First-principles data

DFT (PBE) run on Rb2AgCrF6 [Fm-3m], -3% uniaxial strain along [110] finished: total magnetic moment per atom = 0.3 μB per atom
MACE-MPA-0 (machine-learned potential) run on Pt4CoAl3 [P3m1] finished: formation enthalpy = -0.6 eV per atom
HSE06 hybrid DFT run on AuSbV2O7 [C2] finished: theoretical minimum vertical band gap = 2.892 eV
optB88-vdW run on HgPNI2 [Amm2], at 2 GPa finished: directionally averaged hole effective mass (harmonic mean) = 0.906 m₀
DFT-LDA run on nickel hexathiohypodiphosphate (NiPS3) [C2/m], +0.75% biaxial strain in the (001) plane finished: highest spin magnetic moment among all atomic sites = 1.038 μ_B [measured: unstrained NiPS3 (monoclinic layered honeycomb, C2/m): ordered moment = 1.05 μB (for Ni, quoted from earlier experiment)]
DFT-LDA run on ScGe2SbS5 [P3m1] finished: effective mass of electrons = 0.76 m₀
PBE0@PBE run on MoSeTe [P63mc] finished: theoretical electronic band gap = 1.6 eV
non-SCC DFTB (tight binding) run on orthorhombic tridymite (silicon(IV) oxide) [C2221], -1% biaxial strain in the (001) plane finished: lowest optical phonon frequency at Γ (imaginary shown as negative) = 58.76 cm⁻¹
rev-vdW-DF2 run on Ir3Al [Pm-3m], on the lattice of Ir3In finished: lowest optical phonon frequency at Γ (imaginary shown as negative) = 58.76 cm⁻¹
DFT (PBEsol) run on KInHf2Se6 [Amm2] finished: cell length a = 10.10 Å, b-axis lattice constant = 7.449 Å, cell length c = 7.447 Å, ρ_calc = 5.835 g/cm3, ⟨dNN⟩ = 2.690 Å, distance from indium to the closest atom in its first coordination shell = 2.706 Å
PBE+D3(BJ) run on AlB2N3 [P63/mmc], at 1.5 GPa finished: cell length a = 2.757 Å, cell length c = 19.47 Å, ρ_calc = 2.347 g/cm3, ⟨dNN⟩ = 1.592 Å, distance from aluminum to the closest atom in its first coordination shell = 1.592 Å, first-shell Al bond distance (max.) = 1.592 Å
revPBE run on Pb3Zr2O7 [I4/mmm], at 12 GPa finished: mean atomic volume = 15 Å³ per atom